Simulation summary

As measured, unstrained ThTi2O6 (brannerite (monoclinic), C2/m) has a highest zone-centre phonon of 765 cm⁻¹ (ceramic, Raman spectroscopy). At the SevenNet-l3i5 (machine-learned potential) level, thorutite (thorium titanate) (+3% uniaxial strain along [001]) (remark: without LO-TO splitting) shows a highest Γ-point phonon frequency of 708 cm^-1. At the rigid-ion Morse (force field) level, BaSrO2 (R-3m) (-3% biaxial strain in the (0001) plane) shows a ΔE vs. the undeformed cell of 10.35 meV atom⁻¹ and a mean in-plane stress (negative in compression) of -3.040 GPa. At the WC level, CsMn2P2 (I4/mmm) shows a computed band gap of 0.00 eV. At the PBE level, PdNi9Al2 (P4/mmm) shows a net spin moment of 0.20 Bohr magnetons per atom. At the PBEsol level, CdMn4S5 (R-3m) (+1.5% biaxial strain in the (0001) plane, other dimensions held) (remark: doubtful) shows a ΔE vs. the undeformed cell of 3.697 meV atom⁻¹. Experimentally, Ti (α, P63/mmc) has a bulk modulus of 108.4 GPa. At the GFN1-xTB (tight binding) level, Ti (titanium) (Fm-3m) shows a bulk elastic modulus of 153 GPa. According to PBE, a sheet of ordered InSe0.5S0.5 (remark: without LO-TO splitting) has a highest Γ-point phonon frequency of 261 cm^-1. At the SevenNet-l3i5 (machine-learned potential) level, BaSr2O3 (P-3m1) (-1% uniaxial strain along [0001]) (remark: without LO-TO splitting) shows a highest Γ-point phonon frequency of 398 cm^-1. According to PET-OMat-S (machine-learned potential), La2CoSnO6 (P4/mmm) has a mean atomic volume of 13.1 Å3/atom. According to HSEsol, Zn2AsBr (R3m) has a computed band gap of 0.26 eV. According to r2SCAN+rVV10, CrNbN2 (P-6m2) (spins ferromagnetic) has a formation energy of -0.86 eV/atom. At the MACE-MPA-0 (machine-learned potential) level, AsNbO4 (Pnna) shows a highest Γ-point phonon frequency of the simulation cell of 881.1 cm^-1. Experiment gives unstrained AlN (2H, P63mc) a band gap of 6.2 eV (direct). At the HSE06@PBE level, AlN (aluminum nitride) (+2.4% uniaxial strain along [11-20]) shows a computed band gap of 5.20 eV. According to PBEsol+D3, a sheet of CdI2 has an effective mass of electrons of 0.44 m_0. According to PBE, Sr2ScNbO6 (P4/mmm) has a formation energy of -3.07 eV/atom. According to PBE, zinc-blende Si0.5Ge0.5 (-0.75% biaxial strain in the (001) plane) has a mean atomic volume of 21.8 Å3/atom. At the AM05 level, Sb3N5 (Cmcm) (-1.2% uniaxial strain along [001]) (remark: doubtful: the gap is so narrow that the bands may be inverted) shows an effective mass of electrons of 0.09 m_0. According to WC, ordered Ge0.125Si0.875 (P3m1) has a mean atomic volume of 20.6 Å3/atom. At the TPSS level, a sheet of ordered AsSeBr0.25Cl0.25I0.5 (+2.25% uniaxial strain along a shortest lattice vector) (remark: doubtful: the k-points may have missed a band edge, or a crossing of bands) shows an electron affinity χ of 4.10 eV. According to MEAM (force field), Fe2CoNi (Pmma) (+3% biaxial strain in the (010) plane) has a mean atomic volume of 11.7 Å3/atom. At the LDA level, ordered Cd0.5Zn0.5Se (R3m) shows a mean atomic volume of 24.8 Å3/atom. At the PBE level, CaBe2CS (P3m1) (+3.6% biaxial strain in the (0001) plane, other dimensions held) shows a frequency of the lowest Γ-point optical mode (negative values denote imaginary frequencies) of 157.1 cm^-1 and an average ε∞ of 7.143. At the MACE-MPA-0 (machine-learned potential) level, B20 cobalt monosilicide (P213) (+1% uniaxial strain along [001]) shows a ΔE vs. the undeformed cell of 1.048 meV atom⁻¹ and a longitudinal stress in uniaxial tension (+) or compression (−) of 3.083 GPa. At the LAK level, Bi2AuAlSe5 (P3m1) (remark: doubtful) shows a DOS within ~0.2 eV of EF of 0.086 states/eV per atom.